DFT results

Crystal & Symmetry & Method & Formation energy [eV/atom] & experimental value \\
\hline
ferrous chloride & #166 & rev-vdW-DF2 & -0.84 & formation enthalpy -341 kJ/mol (powder, 298.15 K, solution calorimetry in aqueous KBr and Br2) \\
NbMoSi4 & Cmmm & r2SCAN meta-GGA & -0.43 & - \\